SevenNet-0 (machine-learned potential) predicts that NbSi2C3 [P3m1, no. 156] (at a pressure of 9 GPa) has a V/N of 11.2 Å3/atom.
PET-MAD-S 1.6 (machine-learned potential) gives ordered Ca2PCl0.5I0.5 [R-3m, no. 166] a V/N of 27.7 Å3/atom.
MACE-MPA-0 (machine-learned potential) gives Fe5Co3PtNi [P4mm] (remark: doubtful: it relaxed to a cell whose proportions differ from the given one's by over 8%) a V/N of 12.2 Å3/atom.
MACE-MPA-0 (machine-learned potential) predicts that VTi3S6 [R-3, no. 148] has a V/N of 17.3 Å3/atom.
rSCAN predicts that AlFeSrSe4 [P4/nbm, no. 125] has a V/N of 27.1 Å3/atom.
vdW-DF3-opt1 predicts that SnGaTi4 [P-6m2, no. 187] has a V/N of 16.8 Å3/atom.
DFT-LDA gives Sc2BC2 [I4/mmm] (+1.5% biaxial strain in the (001) plane) a V/N of 11.5 Å3/atom.
GGA-PBEsol predicts that rosiaite-type PbSb2O6 has a V/N of 14.6 Å3/atom. Experiment gives it a volume of 14.49 Å³/atom (diffraction).